When ordered CaSn0.5Ge0.5F4 (P4mm) is calculated with vdW-DF-C09, the m_e* is 0.73 mₑ. We ran r2SCAN meta-GGA on W4HfCN4 (R3m) and found that its near-Fermi-level density of states (DOS, window half-width ≈ 0.2 eV) is 0.444 states/eV per atom. When Hg3S2Te (C2) (+1.2% biaxial strain in the (100) plane) is calculated with HSE06 hybrid DFT, the calculated smallest valence-to-conduction band gap at the same k-point is 1.224 eV. When CsBiO2 (R-3m) is calculated with DFT (PBE) (remark: without LO-TO splitting), the top zone-centre optical mode is 367 cm⁻¹. When thorium diantimonide (P4/nmm) (+0.75% biaxial strain in the (110) plane) is calculated with DFT (PBEsol) (remark: without LO-TO splitting), the top zone-centre optical mode is 146 cm⁻¹. We ran r2SCAN meta-GGA on NaSc2FeO6 (R-3) (on the lattice of NaLa2FeO6) and found that its highest spin moment of any atom is 2.591 μB. When CoFe3B2 (Fmm2) is calculated with DFT (PBEsol), the net magnetization is 1.09 μ_B/atom. We ran PBE+U on KNa6VO6 (R-3m) and found that its highest spin moment of any atom is 0.000 μB. We ran HSE06@PBE on Pb2CaMoO6 (Fm-3m) and found that its calculated smallest valence-to-conduction band gap at the same k-point is 3.536 eV. We ran DFT (PBEsol) on cubic Laves phase NaPt2 (at 2.5 GPa) and found that its atomic volume is 17.1 A^3/atom. When NaPt2 (Fd-3m) at ambient pressure is measured, the volume is 17.45 Å³/atom (diffraction). When PbGeO2S2 (Cmmm) is calculated with DFT (PBE), the atomic volume is 17.6 A^3/atom. When Hg2ZnTe3 (C2) (+1% biaxial strain in the (001) plane) is calculated with GW (G₀W₀@PBE), the calculated smallest valence-to-conduction band gap at the same k-point is 1.365 eV. When gray antimony (Sb) (+1.5% biaxial strain in the (11-20) plane) is calculated with DFT (PBEsol), the lattice strain perpendicular to the (11-20) planes is -0.950 %. When tetragonal LiH2N is calculated with DFT (PBEsol), the m_e* is 0.55 mₑ. When Cs2Cu3VF12 (C2/m) is calculated with PBE+U, the formation enthalpy is -2.52 eV atom⁻¹. We ran LDA (VWN) on MgBeZn2S4 (R3m) and found that its calculated smallest valence-to-conduction band gap at the same k-point is 2.557 eV.